1. TiCrO4 (Pmn21): PBEsol lattice constant a 2.910 Å, lattice constant b 9.230 Å, lattice constant c 4.777 Å, density 4.240 g/cm³, mean distance to the nearest neighbour 1.880 Å, shortest distance between two atoms 1.832 Å
2. orthorhombic germanium monosulfide (Pnma, No. 62): rev-vdW-DF2 lattice constant a 10.59 Å, lattice constant b 3.672 Å, lattice constant c 4.306 Å, density 4.155 g/cm³, mean distance to the nearest neighbour 2.453 Å, mean spacing of the layers 5.292 Å [experiment: a = 10.44, b = 3.65, c = 4.3 Å (diffraction, on the paper's own axes), density = 4.24 g/cm³ (orthorhombic, single crystal, calculated from X-ray cell)]
3. LiGaAsI (R3m, No. 160): PBE lattice constant a 4.148 Å, lattice constant c 22.48 Å
4. PtPb4 (P4/nbm): PBEsol lattice constant a 6.669 Å, lattice constant c 5.985 Å, density 12.78 g/cm³, mean distance to the nearest neighbour 2.896 Å, shortest distance between two atoms 2.896 Å [experiment: a = 6.66, c = 5.97 Å]
5. SnC7 (P-43m, No. 215), antimony incorporated on the tin sublattice, substitution level 1/4: r2SCAN lattice constant a 4.021 Å, mean distance from the doped site to its 4 nearest neighbours 1.941 Å, change in volume per atom 0.419 %
6. Sr2Cu6P5 (I4/mmm, No. 139): PBE lattice constant a 4.113 Å, lattice constant c 24.76 Å, density 5.641 g/cm³, mean distance to the nearest neighbour 2.504 Å, shortest distance between two atoms 2.340 Å [experiment: a = 4.116, c = 24.649 Å (293 K, powder X-ray diffraction)]
7. GaAlAsSb (R3m), Te substituting for As, 1 in 7: PBE lattice constant a 4.259 Å, lattice constant c 20.96 Å, mean distance from the doped site to its 4 nearest neighbours 2.794 Å, change in volume per atom 2.733 %
8. BaTaO3 (R-3m, No. 166), -2% biaxial strain in the (111) plane: PBEsol lattice constant a 5.650 Å, lattice constant c 7.193 Å